Calculated properties

Crystal & Space group & expt. & Functional & Remark & Result \\
\hline
InGaAsBi & Cm & - & MACE-MPA-0 (machine-learned potential) & - & Voigt–Reuss–Hill shear modulus 15.53 GPa; VRH Young's modulus 41.40 GPa; Poisson's ratio νH in the Hill approximation 0.333; longitudinal sound velocity vl (polycrystalline) 3.159 km/s; aggregate shear-wave velocity VS 1.582 km/s; Debye temperature from elastic constants 167.6 K \\
trigonal Te & - & shear modulus 16.7 GPa (A8), Young's modulus 39.23 GPa (298 K), C11 32.57 GPa (trigonal, single crystal, 298 K), C12 8.45 GPa (single crystal), C13 24.5 GPa (single crystal), C33 72 GPa & DFT (LDA) & - & Voigt–Reuss–Hill shear modulus 25.04 GPa; VRH Young's modulus 62.07 GPa; c11 59.33 GPa; c12 15.01 GPa; c13 35.56 GPa; c33 89.11 GPa \\
InGa2PBi2 & I-4m2 & - & MACE-MPA-0 (machine-learned potential) & doubtful: it relaxed to a cell whose proportions differ from the given one's by over 8% & Voigt–Reuss–Hill shear modulus 9.46 GPa; VRH Young's modulus 26.43 GPa; c11 52.91 GPa; c12 31.36 GPa; c13 40.72 GPa; c33 63.06 GPa \\
GdY3Ni4Sb4 & P-43m & - & MACE-MPA-0 (machine-learned potential) & - & Voigt–Reuss–Hill shear modulus 54.97 GPa; VRH Young's modulus 138.6 GPa; c11 183.5 GPa; c12 53.04 GPa; c44 49.02 GPa; Poisson's ratio νH in the Hill approximation 0.261 \\